Computed values

According to DFT-PBE, ordered Na0.5Li0.5Ni3Ge2 (space group Immm, No. 71) has a lattice constant a of 5.140 Å, a lattice constant b of 7.534 Å and a lattice constant c of 8.886 Å.
At the DFT-PBE level, a 2D form of Cr3CoS4Br4 (uniaxial ε = -1.2% along the shortest lattice translation) shows a theoretical band gap of 0.00 eV.
According to DFT-PBE, a 2D form of ZrSn3S8 has a mean electron mass of 0.37 m_e.
At the PET-OMat-S+D3(BJ) (machine-learned potential) level, Sn3SSe5 (space group P3m1, No. 156) shows a volume of 25.1 Å³/atom.
According to MACE-MPA-0 (machine-learned potential), Nb2MnB2 (space group P4/mbm) has a bulk modulus of 283 GPa.
According to DFT (LDA), delta2-MoN (ε_[0001] = -0.5%, uniaxial) has a density of states within about 0.2 eV of the Fermi level of 0.790 states/eV per atom and a mean Fermi velocity of 3.695 10⁵ m/s.
According to DFT-PBE, Co2NiGe6 (space group P-3m1) (on the lattice of Co2NiSi6) has a mean distance to the nearest neighbour of 2.311 Å and a mean distance from the Ge site to its first shell of neighbours of 2.446 Å.
According to DFT (r2SCAN), K2AgI3 (space group P-3m1, No. 164) has a volume of 38.2 Å³/atom. When K2AgI3 (Pnma) is measured, the volume is 38.47 Å³/atom (diffraction).